DFT results

crystal & symmetry & method & result & measured \\
\hline
bismoclite (bismuth(III) oxychloride) & #129 & GGA-PBE & cell volume per atom 20.8 Å3/atom & volume 18.49 Å³/atom (293 K, diffraction) \\
NaBeN & Pnma & G0W0 with the Bethe-Salpeter equation (from r2SCAN) & lowest G₀W₀-BSE excitation energy at Q = 0 3.38 eV; computed E$_{b}$ of the optical-gap exciton 0.40 eV & - \\
RbLuS2 & P63/mmc & r²SCAN & net spin moment 0.00 μ_B/atom & - \\
CrBe$_{4}$Al & #160 & GGA-PBEsol & E$_{form}$ -0.11 eV atom⁻¹ & - \\
double perovskite barium magnesium tungstate & #225 & GGA-PBE & shear modulus G 72.5 GPa; modulus of elasticity 182 GPa & - \\
NiMnO$_{2}$(OH) & #36 & r2SCAN+U & current spin polarization P (maximized over direction) 0.0 %; maximum altermagnetic splitting ΔE$_{max}$ 0.00 eV; mean altermagnetic spin-splitting energy ⟨ΔE⟩ 0.000 eV; stabilization energy of the best altermagnetic state over the best non-altermagnetic state -13.8 meV per magnetic atom & - \\
CaEu$_{2}$Cl$_{2}$F$_{4}$ & #139 & r²SCAN & maximum atomic magnetic moment μ$_{max}$ 6.76 μ_B; magnetisation μ$_{0M}$ 1.05 T; ferromagnetic stabilization energy relative to the lowest competing magnetic order 0.0 meV per magnetic atom & - \\
AgFe$_{2}$OF$_{5}$ & #51 & r2SCAN+U & mass density 4.78 g/cm³; energy relative to the most stable decomposition products 26 meV/atom & - \\
Ruddlesden–Popper Sr$_{3}$Co$_{2}$O$_{5}$Cl$_{2}$ & - & r2SCAN+rVV10 & mass density 4.91 g/cm³; cohesive energy E$_{c}$ 5.08 eV atom⁻¹ & - \\
Nowotny–Juza LiMgAs & - & r2SCAN+rVV10 & cell volume per atom 19.4 Å3/atom & - \\
lithium cadmium vanadate & #63 & r2SCAN+U & mass density 4.53 g/cm³; energy relative to the most stable decomposition products -10 meV/atom & - \\
Hf2Al3C4 & P63/mmc & r²SCAN & mass density 7.65 g/cm³; energy relative to the most stable decomposition products 0 meV/atom; cohesive energy E$_{c}$ 6.61 eV atom⁻¹; electronic density of states at the Fermi level N(E$_{F}$) 0.09 per eV per atom & - \\